compound	space group	system	functional	remark	result	measured
Mn$_2$GeBr$_6$	P-31c	-	r2SCAN+rVV10	-	largest local magnetic moment (spin contribution) 4.510 Bohr magnetons; energy difference ΔE with respect to the P-31m arrangement having 67% dissimilar-atom pairs -0.235 meV per atom	-
CsTiSe2	C2/c	-3% biaxial strain in the (100) plane	GGA-PBEsol	-	largest local magnetic moment (spin contribution) 0.815 Bohr magnetons; energy relative to the unstrained structure 7.639 meV per atom; direction-averaged in-plane stress σ$_{ip}$ (positive for tension) -1.165 GPa	-
MnS$_6$F$_2$	C2/m	-1.2% biaxial strain in the (010) plane	OFR2	-	largest local magnetic moment (spin contribution) 4.492 Bohr magnetons	-
barium titanium ruthenium oxide Ba$_2$TiRuO$_6$	I4/mmm	-	HSE	-	largest local magnetic moment (spin contribution) 1.303 Bohr magnetons	-
Ba$_2$Fe$_2$OSe$_2$H$_2$	I4/mmm	-	HSE	-	largest local magnetic moment (spin contribution) 3.539 Bohr magnetons	-
LaNiO$_6$Br	P312	-	mBEEF	not the ground state	largest local magnetic moment (spin contribution) 1.636 Bohr magnetons	-
barium lanthanum iron oxide BaLaFeO$_4$	I4mm	-	HSE	-	largest local magnetic moment (spin contribution) 4.179 Bohr magnetons	-
lithium copper chloride Li$_3$CuCl$_6$	R3	-	PBEsol+U+D3(BJ)	-	largest local magnetic moment (spin contribution) 0.686 Bohr magnetons	-
GdSH	P4/nmm	at 6 GPa	WC	-	largest local magnetic moment (spin contribution) 6.943 Bohr magnetons	-
manganese chromium tin oxide MnCr$_2$SnO$_6$	R3	-	SCAN0	-	largest local magnetic moment (spin contribution) 4.584 Bohr magnetons	-
Cd$_4$MnS$_4$Se	I-4	spins alternating (001) planes	HSE	-	largest local magnetic moment (spin contribution) 4.463 Bohr magnetons	-
scandium cobalt carbide ScCoC	P4$_2$/mmc	spins alternating (001) planes	r2SCAN-L	doubtful	largest local magnetic moment (spin contribution) 0.051 Bohr magnetons	-
lanthanum chromium nitride La$_3$Cr$_2$N$_6$	I4/mmm	spins alternating (100) planes	GGA-PBEsol	doubtful: a label or description may not fit the structure that was computed	largest local magnetic moment (spin contribution) 0.617 Bohr magnetons; energy relative to the FM-initialized state -9.30 meV per Cr atom	-
C10H24Cu2N4O8	P-1	-	SCAN+rVV10	not the ground state	largest local magnetic moment (spin contribution) 0.633 Bohr magnetons	-
CuZnS2O8	C2/m	+2.25% biaxial strain in the (001) plane	r²SCAN	-	largest local magnetic moment (spin contribution) 0.737 Bohr magnetons; energy relative to the unstrained structure 6.005 meV per atom; direction-averaged in-plane stress σ$_{ip}$ (positive for tension) 3.771 GPa	-
KFeO$_6$Br	P312	at 5 GPa	vdW-DF-C09	-	largest local magnetic moment (spin contribution) 1.610 Bohr magnetons	-
cubic CsMnCl$_3$	-	-3% biaxial strain in the (001) plane	LDA	-	largest local magnetic moment (spin contribution) 4.353 Bohr magnetons	-
niobium vanadium sulfide Nb$_3$VS$_8$	P-6m2	-	SCAN+rVV10	-	largest local magnetic moment (spin contribution) 1.066 Bohr magnetons	-
intermetallic FeIn$_4$	Im-3m	-	PBEsol+SOC	-	largest local magnetic moment (spin contribution) 1.872 Bohr magnetons; largest single-atom μ$_{orb}$ (magnitude) 0.061 Bohr magnetons	-
Ni$_4$P$_2$O$_9$	Pnma	-	HSE	-	largest local magnetic moment (spin contribution) 1.757 Bohr magnetons	-
Sr$_3$Fe$_2$O$_4$Cl$_2$	I4/mmm	-	HSEsol	-	largest local magnetic moment (spin contribution) 3.687 Bohr magnetons	ordered moment = 2.82 μB (for Fe)
chromium cobalt telluride CrCo$_2$Te$_4$	C2/m	-	HSE	-	largest local magnetic moment (spin contribution) 3.352 Bohr magnetons	-
calcium manganese oxide Ca$_2$MnO$_4$	I4/mmm	-	r2SCAN+rVV10	not the ground state	largest local magnetic moment (spin contribution) 2.691 Bohr magnetons	ordered moment = 2 μB (tetragonal, for Mn, 4.2 K)
FePO$_4$	I4$_1$/a	at 6 GPa	mTASK	-	largest local magnetic moment (spin contribution) 4.332 Bohr magnetons	FePO4 (Pnma): ordered moment = 4.15 μB (for Fe, at 2 K, by neutron diffraction, on a powder)
OsAs$_6$O$_{12}$	R-3	-	HSE06+D3(BJ)	-	largest local magnetic moment (spin contribution) 1.558 Bohr magnetons	-
praseodymium aluminum hydride PrAlH$_6$	R-3m	-	PBEsol+D3	-	largest local magnetic moment (spin contribution) 2.122 Bohr magnetons	-
FeGaI6	Cm	at 1 GPa	mTASK	-	largest local magnetic moment (spin contribution) 3.918 Bohr magnetons	-
RuF2I2	Cmmm	-	MS-PBEl	not the ground state	largest local magnetic moment (spin contribution) 0.949 Bohr magnetons	-
barium vanadium oxide Ba$_3$V$_2$O$_6$	I4/mmm	-	HSE	-	largest local magnetic moment (spin contribution) 1.784 Bohr magnetons	-
magnesium chromium vanadium telluride MgCr$_3$VTe$_8$	R3m	-	HSE12	-	largest local magnetic moment (spin contribution) 3.395 Bohr magnetons	-
manganese selenide MnSe	P-3m1	-1% biaxial strain in the (0001) plane	rev-vdW-DF2	-	largest local magnetic moment (spin contribution) 3.572 Bohr magnetons; median energy of optical transitions 2.865 eV; energy relative to the unstrained structure 1.022 meV per atom; direction-averaged in-plane stress σ$_{ip}$ (positive for tension) -0.696 GPa	-
Fe	Fm-3m	spins tetrahedral	GGA-PBEsol	-	largest local magnetic moment (spin contribution) 1.032 Bohr magnetons	Fe (γ, Fm-3m): ordered moment = 0.7 μB (for Fe, neutron diffraction)